{"formula": "rhombohedral PtAl7", "sg": "R-3m, #166", "xc": "PET-OMat-S (machine-learned potential)", "bulk modulus K [GPa]": 84}
{"formula": "WMoTe4", "sg": "Pmmn", "xc": "rVV10", "bulk modulus K [GPa]": 40}
{"formula": "tetragonal ordered Mg0.5Zn0.5GeSb2", "sg": "I-4, #82", "xc": "MACE-MPA-0 (machine-learned potential)", "bulk modulus K [GPa]": 44}
{"formula": "GaAl3P2Sb2", "sg": "P-4m2", "xc": "r2SCAN+D3(BJ)", "bulk modulus K [GPa]": 73}
{"formula": "Ga2AlP3", "sg": "I-4m2", "xc": "GGA-PBEsol", "bulk modulus K [GPa]": 86}
{"formula": "wurtzite AlN", "xc": "PBE+D3(BJ)", "bulk modulus K [GPa]": 196, "experimental value": "bulk modulus 200 GPa (polycrystal, ultrasonic)"}
{"formula": "tetragonal Lu6ZnPbC2", "sg": "P4/mmm, #123", "xc": "PET-MAD-S 1.6 (machine-learned potential)", "bulk modulus K [GPa]": 93}
{"formula": "AlSr2VO6", "sg": "P4/mmm", "xc": "PET-MAD-S 1.6 (machine-learned potential)", "bulk modulus K [GPa]": 180}